Computed values

ordered Sc0.25Al0.75N in R3m ((11-20) in-plane biaxial strain of -0.75%) was studied in PBEsol, where its cell volume per atom equals 11 Å³/atom.
Mg3Nb6O11 in P-3m1 ((0001) in-plane biaxial strain of -1.5%) was studied in PBEsol, where its E_strain equals 6.510 meV/atom and its mean biaxial stress (tension positive) equals -5.688 GPa.
Within r2SCAN, Fe4Cd3Ge in P4/mmm (remark: doubtful: it relaxed to a cell whose proportions differ from the given one's by over 8%) is found to have a lowest optical phonon frequency at Γ (imaginary shown as negative) of 31.38 cm-1.
Within PBEsol, CoGeIn in P4/nmm is found to have a net spin moment of 0.2 μB/atom.
Within LDA, Ag2Se2SnTe in Cmc2_1 (remark: doubtful: it includes the strain energy of another functional's geometry) is found to have a ΔHf of -0.1 eV/atom.
Ba2GaO3Br in P4/nmm (at 9 GPa) was studied in r2SCAN, where its lattice parameter along the a axis equals 3.952 Å, its c lattice constant equals 15.07 Å, its ρ_calc equals 6.664 g cm⁻³ and its average nearest-neighbor distance equals 2.296 Å.
Within r2SCAN, In2AlGaSe6 in P1 (+1.5% uniaxial strain along [001]) is found to have an E_strain of 0.975 meV/atom and an axial stress under uniaxial loading (tensile positive) of 0.809 GPa.
K2TaAlO6 in P4/mmm (P4/mmm order with 33% unlike pairs) was studied in PBEsol, where its cell volume per atom equals 12 Å³/atom.
PdPt5 in C2/m ([010] axis strained uniaxially by -2.25%) was studied in PBEsol, where its DOS near EF (about ±0.2 eV) equals 1.739 states/eV per atom, its E_strain equals 6.314 meV/atom and its axial stress under uniaxial loading (tensile positive) equals -6.636 GPa.
Within v2-sregTM, CaCu2Te2 in P-3m1 is found to have a computed Eg^dir of 1.382 eV.
AlCoPtTi in Pmma ([010] axis strained uniaxially by +1.5%) was studied in r2SCAN, where its DOS near EF (about ±0.2 eV) equals 0.644 states/eV per atom, its E_strain equals 1.250 meV/atom and its axial stress under uniaxial loading (tensile positive) equals 1.766 GPa.
Within LDA, Cl2O2U in R-3m is found to have a computed band gap of 2.1 eV.
Within PBEsol, BaCe2O4 in Cmcm is found to have a cell volume per atom of 17 Å³/atom.
Within MACE-MPA-0+D3(BJ) (machine-learned potential), CO2 in P4_2/mnm (remark: doubtful: it relaxed to a cell whose proportions differ from the given one's by over 8%) is found to have a C44 of 2.07 GPa and a Poisson's ratio (Voigt–Reuss–Hill average) of 0.342. Measurements on CO2 (Pa-3) find a Poisson's ratio of 0.26 (80 K).
ordered Mg0.5Zn0.5O in I-42d ((001) in-plane biaxial strain of +1.5%) was studied in PBEsol, where its lattice parameter along the a axis equals 4.610 Å, its c lattice constant equals 8.983 Å, its ρ_calc equals 4.233 g cm⁻³, its average nearest-neighbor distance equals 1.976 Å, its d_min(O–first shell) equals 1.973 Å and its largest O–ligand distance in the first coordination shell equals 1.985 Å.
Within evGW0@r²SCAN, CN in Pnnm is found to have a computed Eg^dir of 6.756 eV.
Within PBEsol, Cu5Ta3 in P4/mmm is found to have a cell volume per atom of 14 Å³/atom.
AmBi in R-3m was studied in SCAN+rVV10, where its DOS near EF (about ±0.4 eV) equals 2.289 states/eV per atom and its maximum local spin moment equals 6.663 μ_B.
MoO3 in Cmcm was studied in r2SCAN, where its computed band gap equals 0.3 eV. When MoO3 (Pnma) is measured, the band gap is 2.9 eV (direct).
Within DD-RSH-CAM, Na2O4U in Pbam (shear strain of +1.5% between the [100] and [010] directions) is found to have a computed band gap of 6.0 eV.
Within PBEsol+D3(BJ), antifluorite Mg2Si (remark: doubtful: differences from other cells or methods may come from unequal k-meshes, smearings or other settings) is found to have a lowest optical phonon frequency at Γ (imaginary shown as negative) of 289.2 cm-1.
Al2N5Sc2Y in I4/mmm was studied in PET-OMat-S (machine-learned potential), where its cell volume per atom equals 11 Å³/atom.
Within PBEsol, Mg2Mn2S3Te in R3m is found to have a C44 of 10.60 GPa, a maximum local spin moment of 4.329 μ_B, a Poisson's ratio (Voigt–Reuss–Hill average) of 0.378, a longitudinal wave velocity of the polycrystalline aggregate of 4.728 km/s, a shear sound speed (polycrystalline) of 2.094 km/s and a Debye characteristic temperature from elastic data of 243.3 K.
Within PBEsol, C3MnN3Rb in Fm-3m is found to have a computed band gap of 0.0 eV.